First-principles data

As measured, Rb2S (Fm-3m) at ambient pressure has a volume of 37.31 Å³/atom (diffraction). AM05 gives cubic rubidium sulphide (at 3 GPa) a volume per atom of 34.3 A^3/atom.
PBEsol predicts that ZnSiN₂ (zinc silicon nitride) (space group P3m1, No. 156) has a bulk modulus K of 184 GPa.